Task: estimate the GGA-PBEsol result for GaAlNP (space group P3m1, No. 156) (under biaxial strain of -3% in the (101̄0) plane, other dimensions fixed).
Answer: energy relative to the unstrained cell 25.72 meV/atom and mean in-plane stress, positive in tension -9.406 GPa

Q: What does GGA-PBE give for ordered Si₁.₅Ge₁.₅N₄ (space group Pm, No. 6) (under biaxial strain of +2.25% in the (010) plane, other dimensions fixed)?
A: The calculated band gap is 2.68 eV.

Q: What does PET-OMat-S (machine-learned potential) give for ordered Li₂Ge₀.₅Si₀.₅S₃ (space group Cm, No. 8)?
A: The volume is 20.4 Å³/atom.

Task: estimate the LDA result for molybdenum diselenide (space group P2₁/m, No. 11).
Answer: volume 20.0 Å³/atom

Measurements on unstrained CdTe (F-43m) find a highest zone-centre phonon of 141 cm⁻¹ (Raman scattering).
Task: estimate the AM05 result for zinc blende cadmium telluride ([001] axis strained by +3.6%, remaining dimensions unchanged) (remark: without LO-TO splitting).
Answer: highest zone-center phonon frequency 130 cm-1

In the lab, GaAlO3 (alloy, R-3c) shows a band gap of 6.45 eV (film, XPS energy-loss onset).
Task: estimate the GGA-PBEsol result for GaAlO₃ (space group Cm, No. 8) (uniaxially strained by -1% along [001]).
Answer: calculated band gap 3.14 eV

Q: What does GGA-PBEsol give for TaNbP2 (space group Imm2)?
A: The volume is 15.6 Å³/atom.

Q: What does GGA-PBE give for strontium disilicide (space group R3̄m, No. 166) (at the lattice parameters of CaSi₂)?
A: The density of states within about 0.2 eV of the Fermi level is 0.223 states/eV per atom and the mean Fermi velocity is 4.491 10⁵ m/s.

Q: What does CHGNet 0.3.0 (machine-learned potential) give for half-Heusler ScNiSb (space group F4̄3m, No. 216)?
A: The shear modulus (Hill average) is 7.45 GPa, the Young's modulus (Hill average) is 21.63 GPa, the elastic constant C11 is 85.35 GPa, the elastic constant C12 is 70.42 GPa, the elastic constant C44 is 7.44 GPa and the Poisson's ratio (Hill average) is 0.452.

Q: What does LDA give for ScGe2SbS5 (space group P3m1) (remark: doubtful)?
A: The mean electron effective mass is 0.73 m_e.

Q: What does GGA-PBE give for PtCuIn (space group F4̄3m, No. 216)?
A: The lowest optical phonon at the zone centre (negative if imaginary) is 115.5 cm⁻¹.

Measurements on unstrained ZrN (Fm-3m) find a volume of 11.99 Å³/atom (diffraction).
Q: What does r²SCAN give for zirconium mononitride (space group P6₃/mmc, No. 194) (under biaxial strain of -1.5% in the (112̄0) plane)?
A: The volume is 11.8 Å³/atom.